First-principles data

r2SCAN predicts that Ag2SiO3 (silver metasilicate) [#63] has a volume of 14.3 Å³ per atom. In experiments on Ag2SiO3 (P212121), the volume is 13.35 Å³/atom (diffraction).
PBE gives NbWV2O8 [Pmmm] a volume of 11.1 Å³ per atom.
PBEsol gives ordered InGa0.5Al0.5O3 [#187] (under biaxial strain of -2.25% in the (0001) plane) a volume of 10.9 Å³ per atom.
r2SCAN gives Al2BiLaO6 [#132] (under biaxial strain of -1% in the (001) plane) a volume of 10.7 Å³ per atom.
r2SCAN predicts that cubic calcium ruthenium trioxide has a volume of 11.8 Å³ per atom. In experiments on CaRuO3 (Pnma), the volume is 11.29 Å³/atom (diffraction).
SevenNet-l3i5+D3(BJ) (machine-learned potential) gives anatase (titanium dioxide) (at a pressure of 9 GPa) a volume of 11.0 Å³ per atom. Experiment gives TiO2 (I41/amd) at ambient pressure a volume of 11.36 Å³/atom (diffraction).
GFN1-xTB (tight binding) gives Bi2Se [P-3m1] (+0.5% biaxial strain in the (0001) plane) (remark: doubtful: it relaxed to a cell whose proportions differ from the given one's by over 8%) a volume of 28.5 Å³ per atom.
PBE predicts that AlCd3 [#123] has a volume of 21.5 Å³ per atom.
PBEsol predicts that Ta4W4SiCN4 [C222] has a volume of 12.3 Å³ per atom.
PBE predicts that cubic calcium fluoride (-1.5% strain applied along the [110] axis) has a volume of 13.9 Å³ per atom. When unstrained CaF2 (Fm-3m) is measured, the volume is 13.59 Å³/atom (diffraction).
MACE-MPA-0 (machine-learned potential) predicts that ZrTe (zirconium monotelluride) [#216] has a volume of 35.4 Å³ per atom. In the lab, ZrTe (P-6m2) shows a volume of 23.68 Å³/atom (diffraction).
PET-MAD-S 1.6 (machine-learned potential) gives monoclinic cobalt diantimonide (+1% strain applied along the [100] axis) a volume of 20.2 Å³ per atom.
LDA predicts that VPt3SSe7 [P3m1] has a volume of 19.6 Å³ per atom.
r2SCAN gives ordered Cd0.25Zn0.75Se0.5Te0.5 [#6] (under biaxial strain of -1.2% in the (001) plane) a volume of 26.5 Å³ per atom.
PBEsol predicts that Si4VW [#65] has a volume of 13.0 Å³ per atom.
PBEsol predicts that ordered Mg0.625Zn0.375O [#160] has a volume of 9.5 Å³ per atom.